DFT results

TlCdSbBr6 (space group P312) by DFT (PBEsol) → average volume per atom 35 Å^3/atom
ordered Cd0.8Zn0.2S0.8Se0.2 (space group Imm2) by DFT (PBEsol) → average volume per atom 24 Å^3/atom
SrGe2I6 (space group C2/m) by rev-vdW-DF2 → average volume per atom 39 Å^3/atom
CsScTe2 (cesium scandium telluride) (space group Cmcm) by DFT (PBEsol) → average volume per atom 34 Å^3/atom
La12AlLu2YO4 (space group Pmm2) by DFT (PBEsol) → average volume per atom 26 Å^3/atom
CaSrPbBaTe4 (space group P2/m) by hybrid DFT (HSE06) → average volume per atom 37 Å^3/atom
In2Ga6AsP3Sb4 (space group Fmm2) by DFT (PBEsol) → average volume per atom 26 Å^3/atom
Hf3TiRh4Si4 (space group Pm) by DFT (r2SCAN) → average volume per atom 15 Å^3/atom
Ba2ThCu2Se5 (barium thorium copper selenide) (space group C2/m) by SevenNet-0 (machine-learned potential) → average volume per atom 27 Å^3/atom
ordered RhPSe0.25S0.75 (space group R3) by DFT (r2SCAN) → average volume per atom 15 Å^3/atom
ordered In2Se0.5S0.5 (space group Pm) by HSEsol → average volume per atom 25 Å^3/atom
Pt-Ag compound Pt3Ag5 (space group Cmmm) by EAM (force field) → average volume per atom 16 Å^3/atom
ordered Ga0.5Al0.5N (space group Cm) by SevenNet-l3i5 (machine-learned potential) → average volume per atom 11 Å^3/atom
Cs2Zn3Cd5P2As4 (space group Fmm2) by DFT (PBEsol) → average volume per atom 25 Å^3/atom
Ba2Y2O5 (barium yttrium oxide) (space group C2/m) by MACE-MPA-0 (machine-learned potential) → average volume per atom 18 Å^3/atom
YNi4Sb2 (space group P42/mnm) by DFT (r2SCAN) → average volume per atom 16 Å^3/atom
Zr2InAl (space group Pmmm) by PET-OMat-S (machine-learned potential) → average volume per atom 21 Å^3/atom
MoTaSiC3 (space group Cm) by DFT (r2SCAN) → average volume per atom 12 Å^3/atom
Au-Ag compound Au2Ag (space group Pnma) by EAM (force field) → average volume per atom 17 Å^3/atom
Ba-Ag-In compound Ba2Ag3In6 (space group P-62m) by DFT (r2SCAN) → average volume per atom 28 Å^3/atom
Hf3TiS4 (space group Fmm2) by DFT (PBEsol) → average volume per atom 16 Å^3/atom
LaAg2Zn2 (space group I4/mmm) by DFT (PBEsol) → average volume per atom 20 Å^3/atom
AuInTe2 (gold indium telluride) (space group I-42m) by DFT (r2SCAN) → average volume per atom 35 Å^3/atom
CsBH4 (space group F-43m) by r2SCAN+D3(BJ) → average volume per atom 16 Å^3/atom
Cr-Fe-Al compound CrFe2Al (space group F-43m) by MACE-MPA-0 (machine-learned potential) → average volume per atom 12 Å^3/atom
Sr-Cu compound Sr2Cu (space group C2/m) by SevenNet-l3i5 (machine-learned potential) → average volume per atom 39 Å^3/atom
CdLi2GeS4 (space group Fmm2) by DFT (PBEsol) (remark: doubtful: it relaxed to a cell whose proportions differ from the given one's by over 8%) → average volume per atom 21 Å^3/atom [measured: CdLi2GeS4 (Pmn21): volume = 21.10 Å³/atom (296 K, diffraction)]
MgAg2Al2 (space group P-1) by EAM (force field) (remark: doubtful: it relaxed to a cell whose proportions differ from the given one's by over 8%) → average volume per atom 18 Å^3/atom
Ta2LaSiGeC (space group P4mm) by DFT (PBEsol) → average volume per atom 18 Å^3/atom
Zr6Ga2P (zirconium gallium phosphide) (space group P-62m) by N12 → average volume per atom 19 Å^3/atom
Cu4TiTe4 (copper titanium telluride) (space group I-42m) by GAM → average volume per atom 26 Å^3/atom
Cd5S3Se2 (space group Imm2) by DFT (PBEsol) → average volume per atom 26 Å^3/atom